Calculated properties

Calculations on a substitutional zinc impurity at the copper site in 2H-YCuO$_2$ (1 out of 8) with DD-r2SCANH yield a computed largest gap near E$_F$ of 2.243 eV, a total spin moment m$_s$ of the cell of 1 Bohr magnetons and a maximum local spin moment of 0.185 Bohr magnetons. In experiments on undoped YCuO2 (phase not stated), the optical gap is 3.5 eV.

Calculations on a lead-on-silver substitution in hexagonal CuAgK2Te2 [P-6m2, no. 187] (substitution level 1/4) with HSE06 (remark: doubtful: a missing or small moment may come from starting with too little spin, or none) yield a computed largest gap near E$_F$ of 1.186 eV, a computed HOMO-LUMO energy gap ΔE$_{HL}$ of 0.000 eV, a total spin moment m$_s$ of the cell of 0.250 Bohr magnetons and a maximum local spin moment of 0.062 Bohr magnetons.

With r2SCAN, we obtain for the neutral tin vacancy (site 2 of 3) in Pb$_3$CdSn$_3$Te$_7$ [P1] (simulation box of 28 atoms) a computed largest gap near E$_F$ of 0.526 eV and a computed HOMO-LUMO energy gap ΔE$_{HL}$ of 0.000 eV.

With CAM-B3LYP, we obtain for a substitutional gold impurity at the niobium site in monoclinic lanthanum niobate (1 out of 4) a computed largest gap near E$_F$ of 6.213 eV and a computed HOMO-LUMO energy gap ΔE$_{HL}$ of 6.213 eV. Experiment gives LaNbO4 (C2/c) an optical gap of 4.35 eV (from a fit that allows for excitons, at an unstated temperature, by diffuse reflectance, on a powder).

Calculations on a substitutional titanium impurity at the tin site in chalcopyrite zinc tin arsenide (25% Ti doping) with HSE12 yield a computed largest gap near E$_F$ of 1.460 eV and a computed HOMO-LUMO energy gap ΔE$_{HL}$ of 1.460 eV. In experiments on undoped ZnSnAs2 (I-42d), the band gap is 0.7 eV (polycrystal, thermal gap from Arrhenius slope of high-temperature conductivity).

With HSE06, we obtain for the neutral selenium vacancy (site 2 of 2) in CsAg$_3$Se$_2$ [C2/m] (simulation box of 36 atoms) a computed largest gap near E$_F$ of 1.528 eV and a computed HOMO-LUMO energy gap ΔE$_{HL}$ of 1.528 eV.

With DD-RSH-CAM, we obtain for the neutral oxygen vacancy (site 1 of 3) in RbO$_4$Br [Pnma] (simulation box of 48 atoms) a computed largest gap near E$_F$ of 8.457 eV and a computed HOMO-LUMO energy gap ΔE$_{HL}$ of 8.457 eV.

Calculations on Pb$_4$S$_3$Se [Pmmm] with r2SCAN+rVV10 yield a computed largest gap near E$_F$ of 0.515 eV and a computed HOMO-LUMO energy gap ΔE$_{HL}$ of 0.515 eV.

Calculations on CdGaSbSe [R3m] with HSE06 yield a computed largest gap near E$_F$ of 0.953 eV and a computed HOMO-LUMO energy gap ΔE$_{HL}$ of 0.953 eV.

With HISS, we obtain for a substitutional platinum impurity at the manganese site in Ca$_2$MnSbO$_6$ [P2$_1$/m] (1 out of 4) (remark: not the ground state; doubtful: the cell isn't fully relaxed) a computed largest gap near E$_F$ of 0.559 eV, a computed HOMO-LUMO energy gap ΔE$_{HL}$ of 0.000 eV, a total spin moment m$_s$ of the cell of 13 Bohr magnetons and a maximum local spin moment of 3.901 Bohr magnetons.

Calculations on K$_3$TaNb$_2$O$_9$ [Pm] with HSE06 yield a computed largest gap near E$_F$ of 3.361 eV and a computed HOMO-LUMO energy gap ΔE$_{HL}$ of 3.361 eV.

Calculations on a substitutional carbon impurity at the nitrogen site (next to 3 Ga and 3 In) in Sc$_3$In$_2$GaN$_6$ [P$\bar{3}$m1] (1 out of 18) with HSE06 yield a computed largest gap near E$_F$ of 0.817 eV, a computed HOMO-LUMO energy gap ΔE$_{HL}$ of 0.000 eV, a total spin moment m$_s$ of the cell of 1 Bohr magnetons and a maximum local spin moment of 0.248 Bohr magnetons.